barium platinum zinc antimonide Ba2Pt4ZnSb3 [P-4m2] / DFT (r2SCAN) / plasma frequency: 3.98 eV / rms Fermi velocity: 5.60 ×10⁵ m/s / resistivity times mean free path: 18.9 ×10⁻¹⁶ Ω m² / lowest plasma frequency: 3.05 eV / highest plasma frequency: 4.36 eV / resistivity times mean free path along best axis: 15.2 ×10⁻¹⁶ Ω m²
lanthanum copper zinc germanide La2CuZn4Ge3 [P-4m2] / DFT (r2SCAN) / quadrupole coupling size (Cu): 23.0 MHz / highest NQR line (Cu): 11.5 MHz
silver palladium fluoride Ag6PdF8 [P-31m] / hybrid DFT (HSE06) / calculated least direct gap: 2.16 eV
manganese chromium telluride Mn3Cr2Te8 [P-3m1] / r²SCAN+rVV10 / magnetisation: 0.59 T / spin polarisation at Fermi level: 87 %
yttrium bismuth antimonide Y6BiSb5 [C2/m] / r²SCAN+rVV10 / states at the Fermi level per eV per atom of its element (Y 4d): 0.14 / states at the Fermi level per eV per atom of its element (Bi 6s): 0.00 / states at the Fermi level per eV per atom of its element (Bi 6p): 0.10 / states at the Fermi level per eV per atom of its element (Sb 5s): 0.00 / states at the Fermi level per eV per atom of its element (Sb 5p): 0.084
La7Co3 [P63mc] / DFT (r2SCAN) / volume: 27 Å³/atom
PtC10N2H8Cl2F2 [P-1] / r²SCAN+rVV10 / volume: 11 Å³/atom; vs experimental value: volume 11.95 Å³/atom (150 K, diffraction)
Zr2TiNi3PdAs4 [Pm] / DFT (r2SCAN) / elastic constant (C44): 78.8 GPa / elastic constant (C55): 66.3 GPa / elastic constant (C66): 74.2 GPa / elastic constant (C15): -6.5 GPa / elastic constant (C25): 3.4 GPa / elastic constant (C35): -13.0 GPa